Calculated properties

compound, symmetry, system, experimental value, method, volume [Å3/atom]
TiCuZnAl, "Pmmm, orthorhombic", -, -, vdW-DF-C09, 14.0
magnesium telluride, "P42/mnm, tetragonal", 4 GPa, MgTe (P63mc) at ambient pressure: volume = 33.00 Å³/atom (diffraction), DFT-HSE06, 24.3
V5Si, "Cmmm, orthorhombic", -, -, HISS, 12.7
Na2PbCdCl6, "R3, rhombohedral", -, -, PBEsol+D3, 24.9
WTiC2, R-3m, -, -, DFT-HSE06, 10.0
Mg2RhAu4, "I4/mmm, tetragonal", -, -, TM, 17.7
ZrNbRu2, "P4/mmm, tetragonal", -, -, optB86b-vdW, 16.5
Mg2Cd3S4Se, Imm2, -, -, DFT-PBEsol, 24.5
Be4SeTe3, P-4m2, -, -, GFN1-xTB (tight binding), 20.4
HfGe3Zr4N2, "Fmmm, orthorhombic", -, -, DFT-r2SCAN, 17.6
Lu2Sc4Bi3Te3, C2/m, -, -, PET-OMAD-S (machine-learned potential), 26.3
GaAl2B2As5, "R3m, rhombohedral", -, -, DFT-PBEsol, 19.0